DFT results

| Formula | Space group | Method | Result | lab value |
|---|---|---|---|---|
| zinc rhodium selenide (ZnRh₂Se₄) | Fd3̄m | DFT-r2SCAN | enthalpy of formation -0.60 eV atom⁻¹ | - |
| CsNdTe2 | R-3m | DFT-PBE | enthalpy of formation -1.42 eV atom⁻¹ | - |
| calcium chloride | P6̄2m | r²SCAN+rVV10 | volume per atom 22.2 Å³/atom | CaCl2 (Pnnm): volume 28.09 Å³/atom (diffraction) |
| RbOH | Amm2 | DFT-r2SCAN | magnetic moment 0.00 μB per atom | - |